DFT results

tetragonal PdCoFe2 in #123 (biaxial ε∥ = -3.6%, (001) plane) was studied in EAM (force field), where its volume per atom equals 12.3 Å³ per atom.
tetragonal PbBaO2 in #123 was studied in GGA-PBE, where its effective mass of electrons equals 0.20 m₀.
Within GGA-PBEsol, orthorhombic PbTiCSn in #25 (at a pressure of 3 GPa) is found to have a D(E) averaged from about 0.2 eV below to about 0.2 eV above EF of 0.559 states/eV per atom.
Within GGA-PBEsol, In2PbP2 in Cmcm is found to have an a-axis lattice constant of 3.225 Å, a unit cell dimension b of 13.35 Å, a c-axis length of 11.27 Å, a density of 6.830 g/cc, a ⟨dNN⟩ of 2.573 Å and a shortest In nearest-neighbour distance of 2.636 Å.
hexagonal PtSrSb in #187 (biaxial ε∥ = -0.75%, (0001) plane) was studied in GGA-PBEsol, where its volume per atom equals 25.9 Å³ per atom.
HgCdSe2 in P3m1 (at 2 GPa) was studied in GGA-PBE, where its volume per atom equals 29.0 Å³ per atom.
omega-phase titanium was studied in GGA-PBEsol, where its D(E) averaged from about 0.2 eV below to about 0.2 eV above EF equals 0.963 states/eV per atom, its average Fermi velocity equals 2.350 10⁵ m/s, its Voigt–Reuss–Hill shear modulus equals 64.24 GPa, its Young's modulus E in the Hill approximation equals 163.7 GPa, its ΔE vs. HCP equals -13.94 meV per atom and its νH equals 0.274. In experiments on it, the shear modulus is 60 GPa (polycrystal, resonant ultrasound) and the Young's modulus is 152 GPa (polycrystal, resonant ultrasound). In experiments on Ti (P63/mmc), the Poisson's ratio is 0.308 (298 K, ultrasonic sound velocities).
Within GGA-PBE, berlinite (AlPO4) in P3121 (remark: doubtful: it includes the strain energy of another functional's geometry) is found to have a formation enthalpy of -2.52 eV atom⁻¹. As measured, it has a formation enthalpy of -1733.9 kJ/mol, or -2.9951 eV/atom (berlinite, single crystal, 298 K).